{"formula": "Y3ScIn2N6", "sg": "Pmmm", "case": "+1% biaxial strain in the (001) plane", "xc": "HSE06", "calculated smallest direct gap [eV]": 1.306}
{"formula": "hexagonal CdZn₂O₃", "sg": "P6₃mc", "xc": "PBE0@PBE", "calculated smallest direct gap [eV]": 2.355}
{"formula": "Cu2S", "sg": "Pn-3m", "case": "-3% biaxial strain in the (001) plane", "xc": "r²SCAN", "calculated smallest direct gap [eV]": 1.381, "experiment": "Cu2S (γ (chalcocite), P21/c): smallest direct gap = 1.7 eV (film, 300 K, transmission and reflection)"}
{"formula": "Pb2SeTe", "sg": "R-3m", "case": "-1% biaxial strain in the (0001) plane", "xc": "revPBE", "calculated smallest direct gap [eV]": 0.651, "experiment": "unstrained PbSe0.5Te0.5 (alloy, Fm-3m): band gap = 0.3 eV (300 K, optical gap)"}
{"formula": "O3-NaScO₂", "case": "(0001) biaxial strain, ε = +4.5%", "xc": "GW (G0W0@PBE)", "calculated smallest direct gap [eV]": 6.348}
{"formula": "orthorhombic ZnSiN₂", "xc": "PBEsol", "calculated smallest direct gap [eV]": 3.609}
{"formula": "orthorhombic Ga₇AlSb₈", "sg": "Pmm2", "xc": "LDA", "calculated smallest direct gap [eV]": 0.218}
{"formula": "KBH8O7", "sg": "P-1", "xc": "HSE06@PBE", "calculated smallest direct gap [eV]": 6.273}
{"formula": "trigonal Pb₂Bi₂Se₅", "sg": "P3̄m1", "case": "(0001) biaxial strain, ε = -2%", "xc": "rev-vdW-DF2", "calculated smallest direct gap [eV]": 0.481}
{"formula": "cubic SnSi₃C₄", "sg": "P4̄3m", "case": "8 GPa", "xc": "GW (G0W0@PBE)", "calculated smallest direct gap [eV]": 2.529}
{"formula": "orthorhombic Hf₃ZrO₈", "sg": "Amm2", "xc": "BLYP", "calculated smallest direct gap [eV]": 4.280}
{"formula": "monoclinic ScInSi₂O₇", "sg": "C2", "xc": "PBE0", "calculated smallest direct gap [eV]": 6.216}
{"formula": "trigonal GaAlN₂", "sg": "P3m1", "xc": "PBE0@PBE", "calculated smallest direct gap [eV]": 4.556}
{"formula": "trigonal InGaAs₂", "sg": "P3m1", "xc": "r²SCAN+D3(BJ)", "remark": "doubtful: the gap is so narrow that the bands may be crossed or inverted", "calculated smallest direct gap [eV]": 0.118, "experiment": "Ga0.5In0.5As (alloy, F-43m): band gap = 0.81 eV"}
{"formula": "hexagonal AlN", "sg": "P6̄m2", "xc": "HSE06", "calculated smallest direct gap [eV]": 2.690, "experiment": "AlN (F-43m): smallest direct gap = 5.93 eV (film, spectroscopic ellipsometry)"}
{"formula": "orthorhombic GeSiO₄", "sg": "Cmmm", "case": "+1.5% strain applied along the [100] axis", "xc": "GLLB-SC", "calculated smallest direct gap [eV]": 4.863}
{"formula": "AsSbSTe2", "case": "sheet", "xc": "PBE+SOC", "calculated smallest direct gap [eV]": 0.734}
{"formula": "Ga2TeSe", "sg": "R3m", "xc": "GW (G0W0@PBE)", "calculated smallest direct gap [eV]": 1.121, "experiment": "GaTe0.5Se0.5 (alloy, monoclinic, C2/m): band gap = 1.8 eV (nanostructure, photoluminescence)"}
{"formula": "cubic perovskite PbTiO₃", "case": "Pmmm prior to relaxation", "xc": "LDA", "calculated smallest direct gap [eV]": 1.587}
{"formula": "tetragonal Ga₂AlAs₂Sb", "sg": "I4̄m2", "case": "(001) biaxial strain, ε = -0.5%", "xc": "HSE06", "calculated smallest direct gap [eV]": 0.976}
{"formula": "trigonal Lu₂InGaO₆", "sg": "P3̄m1", "case": "keeping the Sc₂InGaO₆ lattice", "xc": "vdW-DF-C09", "calculated smallest direct gap [eV]": 1.459}
{"formula": "rhombohedral MgZnGe₂O₆", "sg": "R3", "case": "keeping the MgZnSn₂O₆ lattice", "xc": "HSE06@PBE", "calculated smallest direct gap [eV]": 3.362}
{"formula": "hexagonal LaCl₃", "xc": "HSE06@PBE", "calculated smallest direct gap [eV]": 6.576, "experiment": "optical gap = 6.53 eV (10 K, luminescence excitation spectrum)"}
{"formula": "Ti₂Se₃S", "case": "free-standing 2D crystal, in-plane εxx = εyy = +1.5%", "xc": "GFN1-xTB (tight binding)", "calculated smallest direct gap [eV]": 0.467}